formula, symmetry, case, measured, functional, result
cubic perovskite CsCaCl3, Pm-3m, -, -, revTPSS, volume 32 Å3/atom
cubic perovskite CaZrO3, -, -, a = 4.02 Å (diffraction), LAK, a-axis lattice constant 4.138 Å
marcasite-type RuP2, -, -, volume = 14.42 Å³/atom (diffraction), AM05, volume 14 Å3/atom
B2 ScPt, -, -, volume = 17.48 Å³/atom (diffraction), GGA-PBEsol, volume 17 Å3/atom
CaO, -, -, "bulk modulus = 114 GPa (rocksalt, adiabatic)", AM05, incompressibility 111 GPa
cubic NaBa4Sb3O12, Im-3m, -, -, GGA-PBE, ΔE_f -2.1 eV atom⁻¹
1T-NiTe2, -, -, -, vdW-DF2, v_L 2.84 km s⁻¹; transverse sound velocity v_t 1.41 km s⁻¹; Debye temperature 140 K
wurtzite ZnO, P63mc, on the r2SCAN structure, "band gap = 3.37 eV (powder, 10 K, photoluminescence)", DD-r²SCANH with spin-orbit coupling, computed smallest direct gap 3.32 eV
Mn3Sn, P63/mmc, -, "a = 5.676, c = 4.531 Å (Powder XRD of crushed crystals)", vdW-DF2, a-axis lattice constant 5.646 Å; c-axis length 4.493 Å
rock-salt BaO, Fm-3m, -, bulk modulus = 72 GPa (powder), r2SCAN meta-GGA, incompressibility 76 GPa
CsCl-type TlBr, Pm-3m, -, a = 3.97 Å (cubic), OFR2, a-axis lattice constant 3.928 Å
RhSi, P21/c, -, RhSi (P213): formation enthalpy = -122.17 kJ/mol, GGA-PBE, ΔE_f -0.8 eV atom⁻¹
cubic BaZrO3, Pm-3m, on the r2SCAN structure, band gap = 5.3 eV (cubic perovskite), DD-r²SCANH with spin-orbit coupling, computed bandgap 5.6 eV
C14 TiCr2, -, -, -, OFR2, net spin moment 0.0 μB/atom
hexagonal SrIn2As2, P63/mmc, -, -, RPBE, C33 75.7 GPa; C44 24.6 GPa; C66 27.9 GPa
monoclinic K2WO4, C2/m, -, formation enthalpy = -1510.3 kJ/mol, vdW-DF3-opt2, ΔE_f -2.4 eV atom⁻¹